DFT (PBE) run on TiSiN2O (P2_1, No. 4) (remark: without LO-TO splitting) finished: highest-frequency Γ mode without LO–TO splitting = 928 cm-1
DFT (LDA) run on hexagonal boron nitride (remark: without LO-TO splitting) finished: highest-frequency Γ mode without LO–TO splitting = 1423 cm-1 [expt.: highest zone-centre phonon 1366 cm⁻¹ (hexagonal, AA' stacking, Raman spectroscopy)]
DFT (PBEsol) run on LaAlPAs (P3m1, No. 156), at the lattice parameters of InAlPAs (remark: without LO-TO splitting) finished: highest-frequency Γ mode without LO–TO splitting = 423 cm-1
PBE+D3(BJ) run on P (Cmce), +2.4% biaxial strain in the (010) plane (remark: without LO-TO splitting) finished: highest-frequency Γ mode without LO–TO splitting = 443 cm-1 [expt.: unstrained P (orthorhombic A17 black phosphorus, Cmce): highest zone-centre phonon 467 cm⁻¹ (Raman)]
DFT (PBEsol) run on VOs2Al (Fm-3m, No. 225) (remark: without LO-TO splitting) finished: highest-frequency Γ mode without LO–TO splitting = 357 cm-1
MACE-MPA-0+D3(BJ) (machine-learned potential) run on B4 magnesium monoxide, under uniaxial strain of -0.8% in the [1-100] direction (remark: without LO-TO splitting) finished: highest-frequency Γ mode without LO–TO splitting = 532 cm-1 [expt.: unstrained MgO (rocksalt, Fm-3m): highest zone-centre phonon 396 cm⁻¹ (single crystal, 300 K, infrared spectroscopic ellipsometry)]
DFT (PBEsol) run on GeSi2N4 (R3m) (remark: without LO-TO splitting) finished: highest-frequency Γ mode without LO–TO splitting = 931 cm-1
SevenNet-l3i5 (machine-learned potential) run on Sc2PbSnO6 (Pmm2) (remark: without LO-TO splitting) finished: highest-frequency Γ mode without LO–TO splitting = 612 cm-1
DFT (LDA) run on PbGeC2 (P-4m2), on the lattice of PbSiC2 (remark: without LO-TO splitting) finished: highest-frequency Γ mode without LO–TO splitting = 712 cm-1
DFT (PBEsol) run on Ta2NbN3 (P-6, No. 174) (remark: without LO-TO splitting) finished: highest-frequency Γ mode without LO–TO splitting = 689 cm-1
DFT (PBE) run on ordered Cd0.25Hg0.75S0.25Te0.75 (Pmm2, No. 25), under uniaxial strain of +1.5% in the [100] direction (remark: without LO-TO splitting) finished: highest-frequency Γ mode without LO–TO splitting = 214 cm-1
PET-OMat-S (machine-learned potential) run on LaGa3Te4 (I422, No. 97) (remark: without LO-TO splitting) finished: highest-frequency Γ mode without LO–TO splitting = 171 cm-1